DFT results

1. Ru4Al3B2 [P4/mmm]: r²SCAN, from the optical spectrum plasma energy of the free electrons 3.36 eV
2. orthorhombic TmRhGe [#62]: r2SCAN volume 18.0 Å³/atom
3. rhombohedral CaGa₁₀O₁₆ [#160], temperature: 300: Boltzmann equation in the hybrid HSE06 mean lattice thermal conductivity at 300 K by the Boltzmann equation in HSE06 4.52 W/(m K), lattice thermal conductivity in its worst direction at 300 K by the Boltzmann equation in HSE06 3.97 W/(m K), ratio of the best direction's lattice thermal conductivity to the worst's at 300 K by the Boltzmann equation in HSE06 1.41, mean width of the phonons, as a share of their frequency, at 300 K by the Boltzmann equation in HSE06 2.83 %
4. monoclinic Sc₃Se₂S₂ [#12]: r²SCAN+rVV10, harmonic lowest optical phonon at Γ (negative if imaginary) by r2SCAN 120 cm⁻¹, highest phonon at Γ without the LO shift by r2SCAN 340 cm⁻¹, lowest phonon among the waves that double the cell (negative if imaginary) by r2SCAN 53 cm⁻¹, most imaginary phonon (negative, or 0 if there is none) by r2SCAN 0 cm⁻¹, top of the phonon spectrum by r2SCAN 343 cm⁻¹, mean phonon frequency by r2SCAN 202 cm⁻¹
5. orthorhombic AgSbSe [#31]: r2SCAN energy of formation -0.06 eV/atom
6. orthorhombic Ti₄NiC₂ [#63]: r2SCAN redness a* less yellowness b* 3.4
7. monoclinic Sc₂Si₂O₇ [#11]: r2SCAN shear modulus 78 GPa, Young's modulus 195 GPa; vs lab value: Sc2Si2O7 (beta (type C), C2/m): Young's modulus = 229 GPa (ceramic, 300 K, nanoindentation)
8. triclinic InV₃O₈ [#1]: r²SCAN+U net moment 0.17 μB/atom
9. trigonal BaSn₂ [#164], (0001) face: r²SCAN+rVV10 surface energy 0.80 J/m2
10. orthorhombic BaHgS₂ [#26]: DD-r²SCANH with spin-orbit coupling calculated band gap 2.32 eV
11. hexagonal InTaS₂ [#187]: Ziman's formula (on r²SCAN's electron-phonon coupling, with PBEsol's spin-orbit correction) rise of the phonon-limited resistivity with temperature at 300 K in r2SCAN, with any correction for spin-orbit coupling 0.358 % per K
12. Mn2Ni5Ge [Pbam]: r2SCAN largest atomic moment 3.63 μB, magnetisation 1.29 T, size of the spin polarisation at Fermi level 0.00 %, lead of parallel spins over the best other order 40 meV per magnetic atom
13. orthorhombic AlNbO₄ [#65]: HSE06 calculated band gap 3.05 eV
14. tetragonal BiAlTeCl₄ [#82]: AMSET (on r²SCAN's bands) mobility of electrons in the photodiode 0.2 cm²/(V s), mobility of holes in the photodiode 0.1 cm²/(V s)
15. chalcopyrite LiAlTe₂: B3LYP calculated band gap 3.63 eV
16. Ba2O [P4/nmm]: rev-vdW-DF2 net moment 0.00 μB/atom
17. monoclinic Cs₂SiSe₄ [#12], (001) face: r²SCAN+rVV10 surface energy 0.22 J/m2
18. rhombohedral LuZnGaO₄ [#160]: G0W0 with spin-orbit coupling calculated band gap 4.47 eV
19. Hg2Mn3O8 [C2/m]: r²SCAN+U largest atomic moment 2.68 μB, magnetisation 0.00 T, lead of parallel spins over the best other order -1 meV per magnetic atom
20. cubic Laves phase LaMg₂, (211) face: r2SCAN surface energy 0.90 J/m2
21. tetragonal CaPtAl₆ [#123]: r2SCAN energy of formation -0.54 eV/atom
22. monoclinic LiNb₃O₈ [#14]: r2SCAN shear modulus 61 GPa, Young's modulus 154 GPa
23. tetragonal MgCd₂ZnSe₄ [#82]: AMSET without the carriers' screening of phonons (r²SCAN's bands fitted to HSE06's, with spin-orbit coupling) share of polar phonons in the pure crystal's scattering of electrons at 600 K 96 %, ratio of the best axis's peak power factor with electrons at 600 K by AMSET to the worst axis's at that doping 1.0, peak power factor with electrons at 600 K by AMSET along the best axis 3.7 μW/(cm K²), conductivity with 10¹⁹ electrons per cm³ at 600 K by AMSET 130 S/cm, mobility with 10¹⁹ electrons per cm³ at 600 K by AMSET 81 cm²/(V s)
24. orthorhombic Zr₃AuS [#63]: r²SCAN+rVV10 net moment 0.00 μB/atom
25. hexagonal Ca₅CuPb₃ [#193]: r²SCAN, from the optical spectrum plasma energy of the free electrons 2.32 eV
26. tetragonal NiZnAl₄ [#124]: r2SCAN density 4.36 g/cm³, energy above competing phases 49 meV/atom, cohesive energy 3.64 eV/atom, states at Fermi level 0.33 per eV per atom
27. Ga2AlAsTe3 [Cm]: a fit to the RPA's screening (on r²SCAN's bands) inverse range of the screening 1.16 Å⁻¹
28. trigonal Mg₆Sn₂Ge [#164], (011̄1) face: r2SCAN surface energy 0.53 J/m2
29. tetragonal Hf₂Bi [#139]: r²SCAN, intrinsic part, bands filled at 300 K spin Hall conductivity in r2SCAN -616 ħ/e S/cm, spin Hall conductivity in r2SCAN with the spin along its own flow 159 ħ/e S/cm
30. orthorhombic LaInS₃ [#62]: an optimally tuned hybrid (PBE-based) tuned share of exact exchange at short range 24.4 %, spread of the Wannier function that it's tuned on 2.69 Å²
31. spinel CdSc₂Se₄: AMSET without the carriers' screening of phonons (r²SCAN's bands fitted to HSE06's, with spin-orbit coupling) mobility of holes at 600 K by AMSET 13 cm²/(V s), peak power factor with holes at 600 K by AMSET 7.7 μW/(cm K²), Seebeck coefficient with 10¹⁹ holes per cm³ at 600 K by AMSET 381 μV/K, peak figure of merit with holes at 600 K for an assumed lattice 0.35, mobility of holes at 600 K by AMSET along the second-best axis 13 cm²/(V s), rate at which polar phonons scatter holes in the pure crystal at 600 K 187.6 per ps
32. TmSc4Ag5 [P4/mmm]: r2SCAN (remark: 4f moments left out) net moment 0.00 μB/atom